{"formula": "ordered Mg₀.₅Cd₀.₅S", "sg": "P3m1", "case": "at 2 GPa", "xc": "DFT-LDA", "min. optical phonon freq. at Γ (imag. as negative) [cm⁻¹]": 55.65}
{"formula": "TaN", "sg": "P6₃/mmc", "xc": "r2SCAN meta-GGA", "min. optical phonon freq. at Γ (imag. as negative) [cm⁻¹]": 118.2}
{"formula": "ordered AlP₀.₅As₀.₅", "sg": "R3m", "xc": "DFT (PBEsol)", "min. optical phonon freq. at Γ (imag. as negative) [cm⁻¹]": 85.20}
{"formula": "GdScO₃", "sg": "P3m1", "xc": "SevenNet-0 (machine-learned potential)", "min. optical phonon freq. at Γ (imag. as negative) [cm⁻¹]": 125.9}
{"formula": "TaMo", "sg": "Cmmm", "xc": "MACE-MPA-0 (machine-learned potential)", "min. optical phonon freq. at Γ (imag. as negative) [cm⁻¹]": 160.0}
{"formula": "hexagonal VB₂", "case": "-0.8% uniaxial strain along [1-100]", "xc": "DFT (PBEsol)", "min. optical phonon freq. at Γ (imag. as negative) [cm⁻¹]": 481.4}
{"formula": "Pb4HgSnSe6", "sg": "P-3m1", "xc": "SevenNet-l3i5 (machine-learned potential)", "min. optical phonon freq. at Γ (imag. as negative) [cm⁻¹]": 20.31}
{"formula": "rhombohedral WS₂", "experiment": "electronic permittivity 6.8 (3R, along c, 77 K, derived from reflectance at 0.83 um, liquid-nitrogen temperature); WS2 (layered, uniaxial, P63/mmc): refractive index 2.44 (at 1550 nm, along c, spectroscopic ellipsometry)", "xc": "PBE+D3(BJ)", "min. optical phonon freq. at Γ (imag. as negative) [cm⁻¹]": 295.8, "direction-averaged optical dielectric constant": 11.78, "long-wavelength index of refraction (isotropic average)": 3.433}
{"formula": "beta-AuCd", "case": "+0.8% biaxial strain in the (001) plane", "xc": "revPBE", "min. optical phonon freq. at Γ (imag. as negative) [cm⁻¹]": 116.0}
{"formula": "TiMoCo₆", "sg": "P4/mmm", "xc": "EAM (force field)", "min. optical phonon freq. at Γ (imag. as negative) [cm⁻¹]": 89.12}
{"formula": "ordered AlAs₀.₅Sb₀.₅", "sg": "R3m", "case": "+1.5% biaxial strain in the (0001) plane, other dimensions held", "xc": "PBE+D3", "min. optical phonon freq. at Γ (imag. as negative) [cm⁻¹]": 62.41}
{"formula": "NbTeF₂", "sg": "P4/mmm", "case": "+2.4% biaxial strain in the (001) plane", "xc": "MACE-MPA-0 (machine-learned potential)", "min. optical phonon freq. at Γ (imag. as negative) [cm⁻¹]": -128.7}
{"formula": "WC-type NbN", "sg": "P6̄m2", "case": "+0.75% biaxial strain in the (0001) plane", "xc": "SevenNet-0 (machine-learned potential)", "min. optical phonon freq. at Γ (imag. as negative) [cm⁻¹]": 475.3}
{"formula": "AgCl", "sg": "P6₃mc", "xc": "GFN1-xTB (tight binding)", "min. optical phonon freq. at Γ (imag. as negative) [cm⁻¹]": 30.25}
{"formula": "rutile SnO2", "sg": "P42/mnm", "case": "-1.5% uniaxial strain along [100]", "xc": "DFT (PBEsol)", "remark": "doubtful", "min. optical phonon freq. at Γ (imag. as negative) [cm⁻¹]": 105.0}
{"formula": "CuGaPCl", "sg": "R3m", "case": "+1.5% uniaxial strain along [0001]", "xc": "DFT (PBE)", "min. optical phonon freq. at Γ (imag. as negative) [cm⁻¹]": 29.70}
{"formula": "KTl2AsO4", "sg": "I-42m", "xc": "DFT (PBEsol)", "min. optical phonon freq. at Γ (imag. as negative) [cm⁻¹]": 50.90}
{"formula": "ordered Zr₀.₂₅Hf₀.₂₅Ti₀.₅Si", "sg": "Pmmm", "xc": "PET-MAD-S 1.6 (machine-learned potential)", "min. optical phonon freq. at Γ (imag. as negative) [cm⁻¹]": -98.98}
{"formula": "Cd₂PI", "sg": "P3m1", "xc": "DFT (PBEsol)", "min. optical phonon freq. at Γ (imag. as negative) [cm⁻¹]": 30.52}
{"formula": "Cd₃S₂Se", "sg": "P3m1", "xc": "MACE-MPA-0+D3(BJ) (machine-learned potential)", "min. optical phonon freq. at Γ (imag. as negative) [cm⁻¹]": 25.77}
{"formula": "Sc2GaAlO6", "sg": "P-6m2", "xc": "DFT-LDA", "min. optical phonon freq. at Γ (imag. as negative) [cm⁻¹]": 128.2, "direction-averaged optical dielectric constant": 4.280, "long-wavelength index of refraction (isotropic average)": 2.069, "double refraction (ne − no)": -0.068}
{"formula": "LaHg2", "sg": "P6/mmm", "xc": "CHGNet 0.3.0 (machine-learned potential)", "min. optical phonon freq. at Γ (imag. as negative) [cm⁻¹]": 13.91}
{"formula": "LiInTe₂", "sg": "P3m1", "xc": "MACE-MPA-0 (machine-learned potential)", "min. optical phonon freq. at Γ (imag. as negative) [cm⁻¹]": 39.10}
{"formula": "L10 VIr", "sg": "P4/mmm", "xc": "PET-OMat-S (machine-learned potential)", "min. optical phonon freq. at Γ (imag. as negative) [cm⁻¹]": 162.2}
{"formula": "Zn4SeTe3", "sg": "P3m1", "xc": "DFT (PBEsol)", "min. optical phonon freq. at Γ (imag. as negative) [cm⁻¹]": 34.75}
{"formula": "Pb₃Ti₂SnO₉", "sg": "Cm", "xc": "BLYP", "min. optical phonon freq. at Γ (imag. as negative) [cm⁻¹]": 46.27}
{"formula": "ordered Mg₀.₅Cd₀.₅Te", "sg": "I4̄2d", "xc": "DFT (PBE)", "min. optical phonon freq. at Γ (imag. as negative) [cm⁻¹]": 42.41, "direction-averaged optical dielectric constant": 6.800, "long-wavelength index of refraction (isotropic average)": 2.608}
{"formula": "Sr₂ZrRuO₆", "sg": "C2/m", "xc": "MACE-MPA-0 (machine-learned potential)", "min. optical phonon freq. at Γ (imag. as negative) [cm⁻¹]": 60.38}
{"formula": "WSeTe", "case": "freestanding sheet, +4.5% biaxial strain in its plane", "xc": "DFT (PBE)", "min. optical phonon freq. at Γ (imag. as negative) [cm⁻¹]": 131.9}
{"formula": "ordered Hg₀.₅Zn₀.₅Se₀.₅Te₀.₅", "sg": "P3m1", "xc": "DFT (PBEsol)", "min. optical phonon freq. at Γ (imag. as negative) [cm⁻¹]": 30.84}
{"formula": "Cd4SSeTe2", "sg": "Pm", "case": "at 1 GPa", "xc": "MACE-MPA-0 (machine-learned potential)", "min. optical phonon freq. at Γ (imag. as negative) [cm⁻¹]": 26.92}
{"formula": "KBi4O6I", "sg": "P6/mmm", "xc": "DFT (PBEsol)", "min. optical phonon freq. at Γ (imag. as negative) [cm⁻¹]": -66.33}